Computed values

Formula, Space group, System, Theory, Calculated energy gap [eV], measured
SrPdSb, P-6m2, -, r2SCAN, 0.0, -
monoclinic Ti4N4SO, Cm, -, r2SCAN, 2.1, -
(100) monoclinic Ti2NbC surface, C2/m, 9.9 Å thick layer, HSE06, 0.0, -
(11-20) trigonal GeSi5C2 surface, P3m1, 5.0 Å thick layer, HSE06, 0.0, -
triclinic NiCu6, P-1, -, PBEsol, 0.0, -
tetragonal NiSO, P4/nmm, -, PBEsol, 0.0, -
CaNbB4, -, "(11-20) film, about 8 Å thick, with Mg for the outermost Ca", HISS, 0.0, -
(100) tetragonal Ag8P surface, I4/mmm, 8.6 Å thick layer, HSE06, 0.0, -
tetragonal Ba2Ca2P2O, I4/mmm, -, B3PW91, 1.7, -
trigonal CoBr2, P-3m1, "freestanding sheet, N = 2 layers", mTASK, 2.5, "CoBr2 (P-3m1): band gap = 3.0 eV (film, 1 layer, scanning tunnelling spectroscopy)"
(100) tetragonal K2NaSbO4 surface, I-4, 9.2 Å thick layer, HSE06, 4.3, -
Sc4AgZn5, P4/mmm, -, HSE06, 0.0, -
(110) orthorhombic SrRhZn surface, Pnma, 7.7 Å thick layer, HSEsol+SOC, 0.0, -
Nb2CoAl3, -, "slab model of the (10-10) surface, approximately 13 Å thick, indexed in the ordered unit cell, with Si on the outermost Al sites", r2SCAN, 0.0, -
(110) tetragonal VPt8 surface, I4/mmm, 11.7 Å thick layer, HSEsol, 0.0, -
HfSnO4, -, "slab model of the (001) surface, approximately 10 Å thick, indexed in the ordered unit cell, with Se on the outermost O sites", HSE06, 0.9, -